Sc3InN4 in Cmmm, No. 65, +2.4% biaxial strain in (001), no Poisson relaxation | PBEsol (remark: without LO-TO splitting) | highest optical phonon frequency at Γ: 582 cm⁻¹
BeZnO2 in P3m1, +0.75% biaxial strain in the (0001) plane | PBE (remark: without LO-TO splitting) | highest optical phonon frequency at Γ: 819 cm⁻¹
SrZrGa2Pb2 in Amm2 | PET-OMat-S (machine-learned potential) (remark: without LO-TO splitting) | highest optical phonon frequency at Γ: 176 cm⁻¹
B20 RuSi | r²SCAN (remark: without LO-TO splitting) | highest optical phonon frequency at Γ: 448 cm⁻¹
PbAs2O2Te2 in R-3m, No. 166 | rVV10 (remark: without LO-TO splitting) | highest optical phonon frequency at Γ: 326 cm⁻¹
Ga6P5As in Cm | MACE-MPA-0 (machine-learned potential) (remark: without LO-TO splitting) | highest optical phonon frequency at Γ: 402 cm⁻¹
ZrNbTa2Si4 in Pmmm | PET-OMat-S (machine-learned potential) (remark: without LO-TO splitting) | highest optical phonon frequency at Γ: 381 cm⁻¹
SrPbTi2O6 in Pmm2, No. 25 | MACE-MPA-0 (machine-learned potential) (remark: without LO-TO splitting) | highest optical phonon frequency at Γ: 744 cm⁻¹
gamma-CuBr, uniaxial strain ∥ [110]: -0.8% | BLYP (remark: without LO-TO splitting) | highest optical phonon frequency at Γ: 107 cm⁻¹; vs observed: unstrained CuBr (F-43m): highest zone-centre phonon 135 cm⁻¹ (77 K, inelastic neutron scattering)
HfZrO4 in Cmmm, No. 65 | PBEsol (remark: without LO-TO splitting) | highest optical phonon frequency at Γ: 784 cm⁻¹
V2ZnAl in P4/mmm | SevenNet-l3i5 (machine-learned potential) (remark: without LO-TO splitting) | highest optical phonon frequency at Γ: 337 cm⁻¹
PbCl2, sheet, fixed PbBr2 cell | PBE (remark: without LO-TO splitting) | highest optical phonon frequency at Γ: 166 cm⁻¹